Calculated properties

C4Ta2VW (Amm2, No. 38) by PET-OMat-S (machine-learned potential) (remark: without LO-TO splitting) → ω_max(Γ) 685 cm^-1
Cu3Pd2 (C2/m, No. 12) by PBEsol → longitudinal sound velocity v_l (polycrystalline) 4.922 km/s, polycrystalline shear wave velocity 2.284 km/s, Debye temperature derived from elastic moduli 328.0 K
BrLaO2Pb (I4mm, No. 107) by r2SCAN → V/N 22 Å3/atom
MoS6SnW (Cm, No. 8), +2% uniaxial strain along [010] by DD-PBE0 → calculated smallest valence-to-conduction band gap at the same k-point 0.799 eV
CaWO4 (I41/a), -3% uniaxial strain along [001] by GLLB-SC → calculated bandgap energy 6.7 eV
zircon-type yttrium orthovanadate, +1% uniaxial strain along [001] by LDA → calculated smallest valence-to-conduction band gap at the same k-point 2.810 eV [expt.: unstrained YVO4 (zircon, I41/amd): band gap = 3.8 eV (single crystal, optical absorption and reflectance)]
RbCoSe2 (I-4m2) by OFR2 → electronic DOS in a window of about ±0.2 eV centered on the Fermi energy 0.900 states/eV per atom
LiO4SbZn (I-4, No. 82) by SevenNet-l3i5+D3(BJ) (machine-learned potential) → modulus of rigidity (Hill average) 12.99 GPa, polycrystalline Young's modulus (Hill) 35.55 GPa, stiffness matrix element C11 43.16 GPa, stiffness matrix element C12 39.95 GPa, stiffness matrix element C13 52.72 GPa, stiffness matrix element C33 94.85 GPa
AlRh4TiZn2 (P4/mmm, No. 123) by PET-OMat-S (machine-learned potential) (remark: without LO-TO splitting) → ω_max(Γ) 304 cm^-1
ScAuO2 (P63/mmc), +1% biaxial strain in the (0001) plane, other dimensions held by PBEsol → reciprocal of the direction-averaged inverse hole effective mass 0.647 m_0, strain energy per atom 2.175 meV per atom, half-trace of the in-plane stress tensor (compression negative) 2.746 GPa
1T-platinum disulfide, +3% biaxial strain in the (10-10) plane, other dimensions held by optB88-vdW → strain energy per atom 13.73 meV per atom, half-trace of the in-plane stress tensor (compression negative) 3.570 GPa
C (Fd-3m), +1.12% shear strain between [001] and [110] by LDA → static dielectric constant 6 [expt.: unstrained C (diamond, Fd-3m): static permittivity = 5.6 (298 K)]
BaF6Fr2Sr (Fm-3m, No. 225), +1% biaxial strain in the (111) plane by HSE06+BSE → index of refraction at 589 nm (excitons included) 1.563
MgPt2SrZr (I-4m2, No. 119) by vdW-DF2 → formation energy from the elements -1.0 eV per atom
ZrTiCu (P4/mmm) by r²SCAN+SOC → electronic DOS in a window of about ±0.2 eV centered on the Fermi energy 0.558 states/eV per atom
Fr3Cs3H2Cl4 (C2/m) by PBEsol (remark: doubtful) → reciprocal of the direction-averaged inverse hole effective mass 6.743 m_0
IrNi3Rh5 (P31m, No. 157) by r²SCAN+rVV10 → formation energy from the elements 0.0 eV per atom
Ag3AuSe2 (R-3c), on the lattice of Na3AuSe2 by ωB97X → calculated smallest valence-to-conduction band gap at the same k-point 5.636 eV [expt.: unstrained Ag3AuSe2 (I4132): band gap = 0.9 eV (powder, diffuse reflectance)]
Se3Sr2 (I41md, No. 109), at 3 GPa by PBEsol → V/N 25 Å3/atom
KTe3V (C2221, No. 20) by HSE06 → formation energy from the elements -0.6 eV per atom
WAu6Sn (P4/mmm) by optB86b-vdW (remark: doubtful: it includes the strain energy of another functional's geometry) → formation energy from the elements 0.3 eV per atom
AlMo2W (P42/mmc, No. 131) by PBEsol+DMFT → largest long-lived d-shell local moment in the paramagnetic state 0.000 μ_B, largest instantaneous d-electron local moment 1.750 μ_B, ratio of the quasiparticle effective mass to the band mass 1.068
cubic trivanadium silicide, +1.6% uniaxial strain along [111], other dimensions held by r2SCAN (remark: without LO-TO splitting) → ω_max(Γ) 350 cm^-1
Zr2CdN (Cmcm) by PET-OMat-S (machine-learned potential) → V/N 17 Å3/atom
BaMnOP2Ti (Pmmm, No. 47) by BEEF-vdW (remark: doubtful: it includes the strain energy of another functional's geometry) → formation energy from the elements -1.3 eV per atom
ZnMoO4 (P2/c), -3% biaxial strain in the (100) plane by PET-OMat-S (machine-learned potential) → softest optical mode frequency at q = 0 (negative if unstable) 103.5 cm^-1
CaIn2OS3 (Cm, No. 8) by HSE06 → formation energy from the elements -1.3 eV per atom
MgTe4Zn3 (Pmm2, No. 25) by PBEsol → V/N 29 Å3/atom
CdPb4S3Se2 (R3m, No. 160) by HSE03+SOC → calculated smallest valence-to-conduction band gap at the same k-point 0.780 eV
BaFScSi (P4/nmm, No. 129), -0.75% biaxial strain in the (100) plane by r2SCAN (remark: without LO-TO splitting) → ω_max(Γ) 320 cm^-1
SnTiSi2O7 (C2) by SevenNet-0 (machine-learned potential) (remark: without LO-TO splitting) → ω_max(Γ) 953 cm^-1
GaInP2 (Cm, No. 8) by HSE06 → V/N 23 Å3/atom